First-principles data

K2PdBi2 [Cmcm] by r²SCAN+rVV10 -> bulk elastic modulus 20 GPa
triclinic ScCrOTe₂ [P1̄, No. 2] by r²SCAN (remark: the magnetic order is undecided) -> magnetic moment 0.60 μ_B/atom
Pr3Sb2Te [Immm] by r²SCAN+rVV10 -> bulk elastic modulus 61 GPa
hexagonal NaTlO [P6₃mc, No. 186] by HSE -> calculated E_gap 1.66 eV
alpha-CuVO₃, temperature: 300, grain: 20 by Boltzmann equation in the hybrid HSE06 -> HSE06-BTE average phonon linewidth normalized by frequency at 300 K 14.22 %
NaInSe2 [Fd-3m] by HSE -> calculated smallest valence-to-conduction band separation at the same k-point 2.13 eV
tetragonal Ta₄N₅ [I4/m, No. 87] by r²SCAN -> T_vis (daylight, 200 nm thick film) 0.00 %, −Re(ε)/Im(ε) at a wavelength of 555 nm 0.31, R(555 nm) 67 %, polarization-dependent reflectance difference (555 nm) 8 points
hexagonal Sr₃(BO₃)As [P6₃/mmc, No. 194], temperature: 900, bands: hse06, carriers: holes, doping: 19 by strained cells' levels (r²SCAN, without spin-orbit coupling) -> hole deformation potential 2.6 eV
alpha-NaAlO₂ [R3̄m, No. 166] by G0W0 from r²SCAN -> calculated smallest direct gap from G0W0 with spin-orbit coupling 8.52 eV, calculated Eg,dir − Eg (G0W0+SOC) 0.00 eV
AgAlP2Se6 [C2] by r²SCAN+rVV10 -> formation energy from the elements -0.38 eV atom⁻¹
orthorhombic Sc₂GeAs [Cmcm, No. 63] by r²SCAN -> calculated density 4.95 g/cm3, ΔE vs. competing phases 12 meV/atom, E_coh 4.93 eV atom⁻¹, DOS at the Fermi level 0.32 per eV per atom
tetragonal Cu₂CdGeTe₄ [I4̄2m, No. 121], gap: G0W0, wavelength: 365, period: 100, width: 30, height: 150 by Meep, on r²SCAN+rVV10 with the gap of G0W0 from r²SCAN -> wire-grid polarizer extinction ratio at 365 nm 24.4 dB, wire-grid transmittance T at λ = 365 nm 67 %
perovskite LaLuO₃ by HSE -> calculated smallest valence-to-conduction band separation at the same k-point 6.37 eV, calculated band gap including spin-orbit coupling 6.33 eV; vs expt.: optical gap 5.6 eV (at an unstated temperature, on a single crystal), optical gap 5.6 eV (perovskite)
tetragonal LiY₄Ni₃ [I4/mmm, No. 139] by r²SCAN -> formation energy from the elements -0.21 eV atom⁻¹
Zr4N3 [C2/m] by r²SCAN -> lowest principal value of ρe-ph at 300 K from r2SCAN with any correction for spin-orbit interaction 25.38 micro-ohm cm
trigonal Hf₃OsCu₂ [P3̄m1, No. 164], (101̄0) surface by r²SCAN -> surface energy per unit area 1.97 J m⁻²
trigonal Sc₂O₂Se [P3̄m1, No. 164], temperature: 300 by Boltzmann equation in r²SCAN -> r2SCAN BTE lattice thermal conductivity at 300 K, averaged over x, y and z 12.11 W m⁻¹ K⁻¹, lowest principal lattice thermal conductivity at 300 K from the phonon Boltzmann equation with r2SCAN force constants 10.92 W m⁻¹ K⁻¹, κL anisotropy (max/min) at 300 K from the r²SCAN phonon BTE 1.16, average frequency-normalised phonon broadening at 300 K at the r2SCAN level 1.5 %, wave-like tunneling fraction of the lattice thermal conductivity at 300 K from the Boltzmann transport equation with r2SCAN 1.31 %
tetragonal ordered Hg₀.₈Cd₀.₂Se [I4̄m2, No. 119] by r²SCAN+rVV10 -> magnetic moment 0.00 μ_B/atom
Ca3Nb2O8 [Cmce] by HSE -> volume 15.2 Å³ per atom
GaS2 [P-1] by HSE -> calculated E_gap 2.16 eV
trigonal Sc₂O₂S [P3̄m1, No. 164] by r²SCAN -> static relative permittivity 17.9
orthorhombic Ta₂O₅ [Pmmn, No. 59], wavelength: 589 by HSE -> 589 nm refractive index calculated with the HSE06 hybrid functional 2.08, HSE06 birefringence at 589 nm 0.270
tetragonal Mg₂VO₃ [I4/mmm, No. 139] by HSE -> calculated E_gap 2.56 eV
Pb3As2 [R-3m] by optB86b-vdW -> formation energy from the elements -0.03 eV atom⁻¹